First-principles data

r2SCAN run on TaW2Mo in Fm-3m finished: volume = 16.2 Å^3/atom
r2SCAN+U+rVV10 run on Ca5CuO6 in C2/m finished: volume = 12.9 Å^3/atom
r2SCANh run on W24AsN47 in P1 finished: volume = 20.4 Å^3/atom
r2SCAN+U run on ScWO5 in C2/c finished: volume = 16.3 Å^3/atom
r2SCAN+U run on MoO3 in R3c finished: volume = 13.4 Å^3/atom; vs experiment: MoO3 (Pnma): volume 12.68 Å³/atom (293 K, diffraction)
r2SCAN run on NaBeN in P4/nmm finished: volume = 9.5 Å^3/atom
r2SCANh run on Ag4PbMg13In2Te20 in I-4 finished: volume = 33.8 Å^3/atom
r2SCAN+U+rVV10 run on CoO2 in R-3m finished: volume = 9.9 Å^3/atom; vs experiment: CoO2 (Cm): volume 10.12 Å³/atom (diffraction)
PBE0 run on Al2Mo2O8(AsO4) in C2/c finished: volume = 15.5 Å^3/atom
r2SCAN run on Ac2Ti3O9 in P-3m1 finished: volume = 12.9 Å^3/atom
r2SCAN run on MnAlN2 in I-42d finished: volume = 10.9 Å^3/atom
HSE06+D3 run on KMg2BiTe in Pnma finished: volume = 29.3 Å^3/atom
r2SCAN run on Rh2WO6 in I4/m finished: volume = 13.4 Å^3/atom
r2SCANh run on Al32BiAs31 in P-43m finished: volume = 23.0 Å^3/atom
r2SCAN run on Ti3Fe4Si in Im-3m finished: volume = 11.9 Å^3/atom
r2SCAN run on Pd5Bi2 in C2/m finished: volume = 18.1 Å^3/atom
HSE06 run on Sr2NF in R-3m finished: volume = 18.9 Å^3/atom
HSEsol run on GaTaO4 in I41md finished: volume = 10.6 Å^3/atom
r2SCAN run on Ni3ZnGa2 in P-6m2 finished: volume = 13.9 Å^3/atom
r2SCAN run on YCoAl in Pnma finished: volume = 17.9 Å^3/atom
HSE06+D3 run on InSCl in R3m finished: volume = 23.7 Å^3/atom
r2SCAN run on SnGe2 in Pmma finished: volume = 26.8 Å^3/atom
r2SCAN run on CsTa14W20Sb4 in P4/mmm finished: volume = 19.1 Å^3/atom
r2SCAN run on arsenolite (As4O6) finished: volume = 17.6 Å^3/atom; vs experiment: volume 16.98 Å³/atom (diffraction)
r2SCAN+U run on Ca2Mn2O5 in Pbam finished: volume = 11.4 Å^3/atom
r2SCAN run on Ta2O5 in Pnma finished: volume = 12.1 Å^3/atom; vs experiment: Ta2O5 (Pmmm): volume 12.73 Å³/atom (diffraction)
optB86b-vdW run on Ru11BrClO47 in P1 finished: volume = 15.9 Å^3/atom
r2SCAN run on B2 NiBe finished: volume = 8.7 Å^3/atom
r2SCAN run on Zr3TiSn4O12 in R-3 finished: volume = 17.7 Å^3/atom
HSE06 run on Ti7Sn16SeO48 in Cmmm finished: volume = 11.5 Å^3/atom
r2SCAN run on Ti4Co7Si4 in P-43m finished: volume = 12.1 Å^3/atom
r2SCAN run on Zr4C3Bi2 in P-3m1 finished: volume = 18.8 Å^3/atom